First-principles data

Measurements on NaNbO3 (R3c) find a volume of 11.93 Å³/atom (84 K, diffraction). Within DFT-PBEsol, sodium niobium oxide in R3c, no. 161 is found to have a mean atomic volume of 11.9 Å^3/atom.
Al4Ga2As3I3 in Cm was studied in rVV10, where its mean atomic volume equals 29.3 Å^3/atom.
Ti3VO8 in C222 was studied in DFT (LDA), where its mean atomic volume equals 10.8 Å^3/atom.
Within PET-OMat-S (machine-learned potential), Rb4MoS4 in P-43m, no. 215 is found to have a mean atomic volume of 34.4 Å^3/atom.
Cu2SnBi in P-6m2, no. 187 was studied in PET-OMat-S (machine-learned potential), where its mean atomic volume equals 20.6 Å^3/atom.
In experiments on LaAlO3 (Pm-3m), the volume is 11.11 Å³/atom (diffraction). Within SevenNet-0 (machine-learned potential), lanthanum aluminum oxide in Imma, no. 74 is found to have a mean atomic volume of 11.1 Å^3/atom.
Within DFT (LDA), ordered Cd0.5Zn0.5S in R3m, no. 160 is found to have a mean atomic volume of 21.4 Å^3/atom.
Within DFT-r2SCAN, WCoIr in Imma, no. 74 (remark: doubtful) is found to have a mean atomic volume of 13.7 Å^3/atom.